Computed values

We ran HSE06 hybrid DFT on Zn$_{3}$Y$_{2}$Mn (P4/mmm, #123) and found that its magnetic moment is 0.65 μB per atom.
When CoPd$_{3}$ (P4/mmm, #123) (+1% isotropic strain within the (001) plane) is calculated with PBEsol+SOC, the magnetic moment is 0.73 μB per atom. When unstrained CoPd3 (phase not stated) is measured, the saturation moment per atom is 0.85 μB (extrapolated to 0 K and infinite field, magnetic induction).
We ran DFT (PBEsol) on MnCo$_{2}$In$_{3}$ (Cmmm, #65) and found that its magnetic moment is 0.78 μB per atom.
We ran vdW-DF2 on HgMn3STe3 (Amm2) (remark: not the ground state) and found that its magnetic moment is 1.81 μB per atom.
When Au$_{2}$RuBr$_{6}$ (R$\bar{3}$, #148) is calculated with r2SCAN meta-GGA, the magnetic moment is 0.21 μB per atom.
When MgGdPtGe$_{2}$ (I$\bar{4}$m2, #119) is calculated with HSE06 hybrid DFT, the magnetic moment is 1.42 μB per atom.
We ran r2SCAN meta-GGA on TiCo$_{5}$ (Cmmm, #65) (in the unit cell of TiIr$_{5}$) (remark: doubtful) and found that its magnetic moment is 1.29 μB per atom.
When BaRhCoSb$_{2}$ (I$\bar{4}$m2, #119) is calculated with HSE06 hybrid DFT, the magnetic moment is 0.39 μB per atom.
We ran SCAN on Ni$_{2}$PtCo (P4/mmm, #123) and found that its magnetic moment is 1.05 μB per atom.
We ran OFR2 on Cu3Au-type MnPt$_{3}$ and found that its magnetic moment is 1.07 μB per atom. Experimentally, MnPt3 (Pm-3m) has a saturation moment per atom of 1.01 μB.
When delafossite CuFeO2 (R-3m) is calculated with r2SCAN meta-GGA, the magnetic moment is 1.25 μB per atom. When CuFeO2 (R-3m) is measured, the saturation moment per atom is 1.25 μB (delafossite, rhombohedral, powder, in a saturating field, 8 K, pulsed-field magnetization).
We ran r2SCAN meta-GGA on Sc$_{2}$LaCu (P4mm, #99) (remark: doubtful: two programs disagree under PBEsol) and found that its magnetic moment is 0.39 μB per atom.
When Sr2MnO2F2 (I4/mmm) is calculated with MS-B86bl (remark: not the ground state), the magnetic moment is 0.43 μB per atom.
When Cu$_{2}$MnSiSe$_{4}$ (I$\bar{4}$2m, #121) (+0.8% isotropic strain within the (001) plane) is calculated with r2SCAN meta-GGA, the magnetic moment is 0.62 μB per atom.
We ran r2SCAN-L on Mn$_{2}$RhB$_{2}$ (Cmmm, #65) (strained +4.5% in shear between [010] and [001]) and found that its magnetic moment is 1.22 μB per atom.
When VTe2 (P-6m2) is calculated with DFT-LDA, the magnetic moment is 0.30 μB per atom.